First-principles data

rev-vdW-DF2 gives CuGaO2 in R3m a V/N of 11.8 Å^3/atom. Measurements on CuGaO2 (R-3m) find a volume of 11.32 Å³/atom (diffraction).
MACE-MPA-0 (machine-learned potential) gives Na2TaNbO6 in R3 a V/N of 12.4 Å^3/atom.
PET-MAD-S 1.6 (machine-learned potential) predicts that Ba3Sc2S6 in I4/mmm has a V/N of 27.8 Å^3/atom.
PBE+D3(BJ) predicts that BiSbSeTe2 in C2/m has a V/N of 30.7 Å^3/atom.
PET-OMat-S (machine-learned potential) gives orthorhombic PtSi in Pnma a V/N of 15.3 Å^3/atom. As measured, it has a volume of 14.79 Å³/atom (diffraction).
optB88-vdW predicts that GaBNAs in P-6m2 has a V/N of 16.7 Å^3/atom.
PBEsol predicts that MgZnTe2 in P3m1 has a V/N of 30.6 Å^3/atom.
PET-OMAD-S+D3(BJ) (machine-learned potential) gives ScB5N6 in Amm2 a V/N of 9.2 Å^3/atom.